{"compound": "Ca2SiO4", "space_group": "Pbam", "method": "a search for surface states (r2SCAN)", "remark": "a learned potential puts a cut that couldn't be used 0.34 J/m² lower; the crystal distorts in a learned potential", "calculated reach of empty surface states into the gap [eV]": 2.51, "calculated reach of filled surface states into the gap [eV]": 0.00, "calculated part of the gap that surface states fill [eV]": 2.51}
{"compound": "TaTe4 (tantalum tetratelluride)", "space_group": "P4/mcc", "system": "(100) slab", "method": "DFT (PBEsol)", "surface energy [J/m2]": 0.1}
{"compound": "lead copper oxide (PbCu2O2)", "space_group": "C2/c", "experiment": "band gap 1.7 eV (powder, optical measurement)", "method": "an optimally tuned hybrid with spin-orbit coupling", "calculated band gap [eV]": 1.7}
{"compound": "ScPdGa intermetallic", "space_group": "Pnma", "system": "(210) slab", "method": "DFT (PBEsol)", "surface energy [J/m2]": 1.4}
{"compound": "sodium indium selenide (NaInSe2)", "space_group": "R-3m", "experiment": "volume 23.79 Å³/atom (diffraction)", "method": "DFT (r2SCAN)", "volume [Å³/atom]": 24}
{"compound": "TiCr2AlC2 (chromium titanium aluminum carbide)", "space_group": "P63/mmc", "system": "(10-10) slab", "method": "DFT (r2SCAN)", "remark": "on (10−10), next to Cr", "barrier to splitting adsorbed H2 in r2SCAN [eV]": 0.32, "barrier to splitting gaseous H2 in r2SCAN [eV]": 0.02, "transition-state energy for splitting H2 in r2SCAN [eV]": 0.02}
{"compound": "geikielite (MgTiO3)", "space_group": "R-3", "system": "(10-14) surface", "method": "r2SCAN+U", "ionization energy [eV]": 7.2}
{"compound": "La4CoSi5O18", "space_group": "Pm", "method": "hybrid DFT (HSE06)", "calculated least direct gap [eV]": 2.73}